Computed values

| compound | space group | case | theory | result | expt. |
|---|---|---|---|---|---|
| PdCrO2 | C2/m | - | PBE | cell length a 5.001 angstrom; b 2.977 angstrom; cell parameter along the c axis 6.319 angstrom; D_calc 6.952 g/cc; mean nearest-neighbour distance 1.992 angstrom; cell angle beta (conventional cell) 104.7 degrees | - |
| Ag5NiSn2 | Pmm2 | - | LDA | cell length a 4.588 angstrom; b 5.680 angstrom; cell parameter along the c axis 5.103 angstrom; D_calc 10.43 g/cc; mean nearest-neighbour distance 2.767 angstrom; minimum first-shell distance around Sn 2.690 angstrom | - |
| TaMo3S8 | P-6m2 | +3% biaxial strain in the (0001) plane | PBE+D3(BJ) | cell length a 3.284 angstrom; cell parameter along the c axis 23.84 angstrom; D_calc 5.410 g/cc; mean nearest-neighbour distance 2.439 angstrom; minimum first-shell distance around Mo 2.430 angstrom; longest Mo–neighbour distance in the first coordination sphere 2.431 angstrom | - |
| MoVSSe3 | P3m1 | +2% biaxial strain in the (0001) plane | PBE+D3(BJ) | cell length a 3.314 angstrom; cell parameter along the c axis 12.20 angstrom; D_calc 5.955 g/cc; mean nearest-neighbour distance 2.473 angstrom; minimum first-shell distance around V 2.362 angstrom; longest V–neighbour distance in the first coordination sphere 2.511 angstrom | - |
| InAl3P2As2 | Pmm2 | at 1.5 GPa | r2SCAN | cell length a 3.980 angstrom; b 3.993 angstrom; cell parameter along the c axis 11.30 angstrom; D_calc 3.768 g/cc; mean nearest-neighbour distance 2.412 angstrom; minimum first-shell distance around Al 2.372 angstrom | - |
| CdVF5 | Cmcm | - | PBE+U | cell length a 3.966 angstrom; b 10.59 angstrom; cell parameter along the c axis 10.13 angstrom | - |
| Ni2InSb | Pmma | - | PBE | cell length a 5.113 angstrom; b 4.001 angstrom; cell parameter along the c axis 6.887 angstrom; D_calc 8.344 g/cc; mean nearest-neighbour distance 2.587 angstrom; minimum first-shell distance around Ni 2.557 angstrom | - |
| HfSnS2Se2 | Pm | at 1 GPa | PBE+D3(BJ) | cell length a 5.812 angstrom; b 3.684 angstrom; cell parameter along the c axis 6.471 angstrom; D_calc 6.226 g/cc; mean nearest-neighbour distance 2.583 angstrom; minimum first-shell distance around Se 2.674 angstrom | - |
| Ta2WCN2 | Pm | -1.2% biaxial strain in the (010) plane | PBE | cell length a 5.125 angstrom; b 2.914 angstrom; cell parameter along the c axis 5.189 angstrom; D_calc 14.42 g/cc; mean nearest-neighbour distance 2.073 angstrom; minimum first-shell distance around N 2.026 angstrom | - |
| CuIn | Pm-3m | - | PBE | cell length a 3.284 angstrom; D_calc 8.365 g/cc; mean nearest-neighbour distance 2.844 angstrom | - |
| CdHgZn2Te4 | R3m | - | PBEsol | cell length a 4.442 angstrom; cell parameter along the c axis 43.71 angstrom; D_calc 6.364 g/cc; mean nearest-neighbour distance 2.692 angstrom; minimum first-shell distance around Cd 2.775 angstrom; longest Cd–neighbour distance in the first coordination sphere 2.804 angstrom | - |
| Hf3TiN4 | Pm-3m | +1.5% uniaxial strain along [111] | r2SCAN | cell length a 4.469 angstrom; D_calc 11.90 g/cc; mean nearest-neighbour distance 2.235 angstrom; minimum first-shell distance around Ti 2.235 angstrom; longest Ti–neighbour distance in the first coordination sphere 2.235 angstrom; mean lateral strain ε_lat -0.433 % | - |
| Y2CoZn4Pb4 | Pmm2 | - | PBE | cell length a 4.438 angstrom; b 4.552 angstrom; cell parameter along the c axis 12.20 angstrom; D_calc 8.942 g/cc; mean nearest-neighbour distance 2.890 angstrom | - |
| PdNi3Ge2Si2 | Pm | -1% biaxial strain in the (001) plane | PBEsol | cell length a 5.299 angstrom; b 3.368 angstrom; cell parameter along the c axis 5.859 angstrom; D_calc 7.685 g/cc; mean nearest-neighbour distance 2.324 angstrom; minimum first-shell distance around Si 2.228 angstrom | - |
| Nb2Zr2N3 | I4/mmm | +3.6% uniaxial strain along [110] | PBE | cell length a 4.590 angstrom; cell parameter along the c axis 8.705 angstrom; D_calc 7.437 g/cc; mean nearest-neighbour distance 2.173 angstrom; minimum first-shell distance around Zr 2.168 angstrom; longest Zr–neighbour distance in the first coordination sphere 2.295 angstrom | - |
| WMoN2 | Pmm2 | -2% biaxial strain in the (100) plane | PBE | cell length a 2.910 angstrom; b 2.819 angstrom; cell parameter along the c axis 4.881 angstrom; D_calc 12.76 g/cc; mean nearest-neighbour distance 2.156 angstrom; minimum first-shell distance around N 2.131 angstrom | - |
| Cs2HgO2 | I4/mmm | -1% biaxial strain in the (001) plane | PBE | cell length a 4.497 angstrom; cell parameter along the c axis 14.72 angstrom; D_calc 5.561 g/cc; mean nearest-neighbour distance 2.378 angstrom; minimum first-shell distance around O 2.002 angstrom; longest O–neighbour distance in the first coordination sphere 2.002 angstrom | unstrained Cs2HgO2 (I4/mmm): a = 4.35, c = 14.51 Å (diffraction) |
| Sr2PtPd3As4 | Cm | -1.2% biaxial strain in the (001) plane | PBE | cell length a 11.04 angstrom; b 4.422 angstrom; cell parameter along the c axis 9.106 angstrom; D_calc 8.045 g/cc; mean nearest-neighbour distance 2.674 angstrom; minimum first-shell distance around Pt 2.515 angstrom | - |
| In3As2Sb | Imm2 | - | PBE | cell length a 4.485 angstrom; b 13.45 angstrom; cell parameter along the c axis 6.329 angstrom; D_calc 5.359 g/cc; mean nearest-neighbour distance 2.709 angstrom | - |
| TiHf2NbO8 | Cmm2 | - | LDA | cell length a 6.650 angstrom; b 6.697 angstrom; cell parameter along the c axis 6.182 angstrom; D_calc 7.548 g/cc; mean nearest-neighbour distance 1.994 angstrom; minimum first-shell distance around Nb 1.970 angstrom | - |
| HfTi2VSi4 | Pmm2 | - | PBEsol | cell length a 3.572 angstrom; b 7.380 angstrom; cell parameter along the c axis 4.521 angstrom; D_calc 6.096 g/cc; mean nearest-neighbour distance 2.561 angstrom | - |
| PbIrPAs | P3m1 | -2% biaxial strain in the (0001) plane | r2SCAN | cell length a 3.656 angstrom; cell parameter along the c axis 8.380 angstrom; D_calc 8.651 g/cc; mean nearest-neighbour distance 2.406 angstrom; minimum first-shell distance around P 2.219 angstrom; longest P–neighbour distance in the first coordination sphere 2.219 angstrom | - |
| TmFeNiSi3 | I4/mmm | - | PBE | cell length a 3.826 angstrom; cell parameter along the c axis 24.49 angstrom | - |
| Ni4GeSi3 | P21 | at 4 GPa | PBEsol | cell length a 5.170 angstrom; b 5.546 angstrom; cell parameter along the c axis 6.632 angstrom; D_calc 6.841 g/cc; mean nearest-neighbour distance 2.267 angstrom; minimum first-shell distance around Ge 2.313 angstrom | - |
| TaMo2ReS8 | Pmm2 | +2% biaxial strain in the (010) plane | PBE+D3(BJ) | cell length a 3.227 angstrom; b 12.02 angstrom; cell parameter along the c axis 5.588 angstrom; D_calc 6.246 g/cc; mean nearest-neighbour distance 2.413 angstrom; minimum first-shell distance around S 2.401 angstrom | - |
| Nb5C2N3 | R-3m | - | PBE | cell length a 3.148 angstrom; cell parameter along the c axis 38.41 angstrom; D_calc 8.018 g/cc; mean nearest-neighbour distance 2.209 angstrom | - |
| cubic GaSb | - | - | PBEsol | cell length a 6.112 angstrom; D_calc 5.570 g/cc; mean nearest-neighbour distance 2.647 angstrom; minimum first-shell distance around Ga 2.647 angstrom; longest Ga–neighbour distance in the first coordination sphere 2.647 angstrom | a = 6.09 Å (single crystal, 300 K), density = 5.614 g/cm³ (zincblende) |
| Zr2CN | R-3m | +1.5% biaxial strain in the (0001) plane | PBE | cell length a 3.341 angstrom; cell parameter along the c axis 16.00 angstrom; D_calc 6.715 g/cc; mean nearest-neighbour distance 2.341 angstrom; minimum first-shell distance around Zr 2.338 angstrom; longest Zr–neighbour distance in the first coordination sphere 2.352 angstrom | - |
| VPt3 | Pm-3m | - | PBEsol | cell length a 3.868 angstrom; D_calc 18.25 g/cc; mean nearest-neighbour distance 2.735 angstrom | a = 3.87 Å (diffraction) |
| W3GeSi5 | Fmm2 | - | r2SCAN | cell length a 4.573 angstrom; b 13.72 angstrom; cell parameter along the c axis 7.862 angstrom; D_calc 10.30 g/cc; mean nearest-neighbour distance 2.590 angstrom; minimum first-shell distance around Si 2.580 angstrom | - |
| In2AlAs2Sb | Imm2 | - | PBE | cell length a 4.352 angstrom; b 4.385 angstrom; cell parameter along the c axis 18.54 angstrom; D_calc 4.960 g/cc; mean nearest-neighbour distance 2.631 angstrom; minimum first-shell distance around Al 2.548 angstrom | - |
| GaAlN2 | P3m1 | - | PBE | cell length a 3.173 angstrom; cell parameter along the c axis 5.146 angstrom; D_calc 4.615 g/cc; mean nearest-neighbour distance 1.923 angstrom; minimum first-shell distance around Ga 1.952 angstrom; longest Ga–neighbour distance in the first coordination sphere 1.985 angstrom | - |